LiCdPO₄ (space group No. 82), (110) biaxial strain, ε = -1.6% by PBE+D3(BJ) -> theoretical bandgap 3.18 eV
rutile-type CaBr₂ (space group No. 136) by DFT-PBE -> theoretical bandgap 4.42 eV
FePb₂TaO₆ (space group No. 225), +2% (111) biaxial strain, out-of-plane dimension fixed by DFT-PBEsol (remark: doubtful) -> theoretical bandgap 0.19 eV
TaP (space group P-6m2) by optB88-vdW -> theoretical bandgap 0.00 eV [experiment: TaP (I41md): band gap = 0 eV (metallic, no gap)]
Ruddlesden-Popper Ba₂ZrS₄, (001) biaxial strain, ε = +1% by DFT (LDA) -> theoretical bandgap 0.29 eV
AlBN₂ (space group No. 6) by rev-vdW-DF2 -> theoretical bandgap 1.58 eV
ordered LiTa₀.₅Nb₀.₅O₃ (space group No. 148), uniaxial [0001] strain of +2.4% by DFT-PBE (remark: doubtful: the k-points may have missed a band edge, or a crossing of bands) -> theoretical bandgap 2.90 eV
CaH2 (space group P42/mnm), at 16 GPa by GW (G0W0 from PBEsol) -> theoretical bandgap 3.18 eV
Au₂CuSn₃ (space group No. 8), (010) biaxial strain, ε = -1% by DFT (r2SCAN) -> theoretical bandgap 0.00 eV
simple cubic Bi, initially P21/m by DFT-PBE -> theoretical bandgap 0.00 eV [experiment: Bi (phase not stated): band gap = 0.8 eV (monolayer, planar honeycomb bonded to SiC(0001), topologically nontrivial gap)]
RuIrNi (space group No. 107) by DFT-PBEsol -> theoretical bandgap 0.00 eV
KSrHfBiO₆ (space group No. 216), (001) biaxial strain, ε = +2.25% by DFT-PBEsol (remark: doubtful) -> theoretical bandgap 1.32 eV